NaPRb2 [P63/mmc, #194]
functional: vdW-DF3-opt2
calculated smallest direct gap: 0.228 eV

CaMg5Se6 [C2/m, #12]
functional: rSCAN
calculated smallest direct gap: 3.149 eV

AsS6Sb3 [P21/m, #11]
functional: HSE06+D3(BJ)
calculated smallest direct gap: 0.901 eV

AuLa2LiO2Te2 [P-4m2, #115]
functional: GW (G₀W₀@HSE06)
calculated smallest direct gap: 2.630 eV

LaNaO6Ti2 [P4/mmm, #123]
functional: HSE03
calculated smallest direct gap: 3.360 eV

AgLa5Se8 [I-4, #82]
functional: rev-vdW-DF2
calculated smallest direct gap: 1.635 eV

Ge2SSe5Sn [Cm, #8]
functional: HSE06+D3
calculated smallest direct gap: 1.368 eV

SSn5Te4 [Imm2, #44], +1.5% (100) biaxial strain
functional: r2SCAN meta-GGA
calculated smallest direct gap: 0.383 eV

AsLaO4 [I41/amd, #141], same cell size and shape as LaVO4
functional: EV93
calculated smallest direct gap: 4.595 eV

HfW2O8 [P-3m1], +2% biaxial strain in the (0001) plane
functional: DD-RSH-CAM
calculated smallest direct gap: 6.526 eV

C10H4F2O2S [Pnma, #62]
functional: rVV10
calculated smallest direct gap: 3.394 eV

PbRu2S6 [P-31m]
functional: r2SCAN+SOC
remark: doubtful: the gap is so narrow that the bands may be crossed or inverted
calculated smallest direct gap: 0.113 eV

CdS4Sb2 [R-3m, #166]
functional: HLE16
calculated smallest direct gap: 1.328 eV

F8TlV [Amm2, #38], -1% axial strain in the [001] direction
functional: GW (G₀W₀@r2SCAN)
calculated smallest direct gap: 4.916 eV

Al3As6Ga2In [P3m1, #156], +0.8% axial strain in the [11-20] direction
functional: DD-r2SCANH
calculated smallest direct gap: 1.354 eV

CaCu2SSiTe3 [Pc, #7]
functional: PBEsol+D3(BJ)
calculated smallest direct gap: 1.514 eV

AgAlSe2 [P42/m, #84]
functional: HSE06 hybrid DFT
calculated smallest direct gap: 3.708 eV
shear modulus (Hill average): 4.25 GPa
Young's modulus (Hill average): 10.43 GPa
elastic constant C11: 12.48 GPa
elastic constant C12: -2.24 GPa
elastic constant C13: 1.90 GPa
lab value: AgAlSe2 (I-42d): band gap = 2.7 eV (powder, diffuse reflectance)

GaN6Sc4Y [P3m1, #156]
functional: HSE06 hybrid DFT
calculated smallest direct gap: 2.183 eV
shear modulus (Hill average): 127.0 GPa
Young's modulus (Hill average): 317.0 GPa
elastic constant C11: 407.5 GPa
elastic constant C12: 127.9 GPa
elastic constant C13: 94.17 GPa

Cd2Nb2O7 [C2/m, #12], same cell size and shape as Ca2Nb2O7
functional: DD-PBE0
calculated smallest direct gap: 5.493 eV

CdN3 [P21/c, #14]
functional: SG4
calculated smallest direct gap: 1.620 eV

AlAuMg2Te4 [I-42m, #121]
functional: DD-r2SCANH
calculated smallest direct gap: 2.291 eV

InAlWO6 [P-31c]
functional: HSE06 hybrid DFT
calculated smallest direct gap: 4.249 eV

zinc-blende AlP
functional: SCAN
calculated smallest direct gap: 3.936 eV
lab value: smallest direct gap = 3.62 eV

AgInSe4Si [I-4, #82]
functional: HSE06 hybrid DFT
calculated smallest direct gap: 2.373 eV
hole mass (harmonic mean over directions): 0.968 m_e

AlKS2 [C2, #5]
functional: HSE06 hybrid DFT
calculated smallest direct gap: 4.438 eV

Cl4Si [I-43m, #217]
functional: HSE06+D3
calculated smallest direct gap: 7.674 eV
median energy of the optical transitions: 12.12 eV

BaBiCuS3 [P21/m, #11], ε = +1.5% along [010], all other strain components zero
functional: HSE06 hybrid DFT
calculated smallest direct gap: 1.800 eV

Pb4Hf3O10 [I4/mmm], on the lattice of Ba4Hf3O10
functional: LAK
calculated smallest direct gap: 2.700 eV

MgSe6Zn5 [P3m1, #156]
functional: PBE0@PBE
calculated smallest direct gap: 3.202 eV

C4H10F4GeS2 [P21/c, #14], at p = 4.5 GPa
functional: HISS
calculated smallest direct gap: 6.610 eV

H2Zn [P42/mnm, #136]
functional: AM05
calculated smallest direct gap: 1.792 eV

ramsdellite-type O2Ti, +3% axial strain in the [010] direction
functional: LDA+U
calculated smallest direct gap: 3.062 eV
lab value: unstrained O2Ti (anatase, I41/amd): smallest direct gap = 3.98 eV (experiment quoted from earlier work)